First-principles data

Formula, Space group, Method, E_f [eV atom⁻¹], experiment
α-Sr2P2O7, -, r²SCAN, -3.02, -
AsPSe3, P21/c, r2SCAN+rVV10, -0.10, -
Sb2S3, P-3m1, PBE, -0.22, Sb2S3 (Pnma): formation enthalpy = -36 kcal/mol (298 K)
Li2SrIr, R-3m, r²SCAN, 0.02, -
Ti7N8, #225, r²SCAN, -1.83, -
GaTlCl4, #121, r2SCAN+rVV10, -1.40, -
IrTeSe, Pnma, r²SCAN, -0.36, -
CaAg2, Imma, r²SCAN, -0.28, "formation enthalpy = -72.31 kJ/mol (KHg2 type, solution calorimetry)"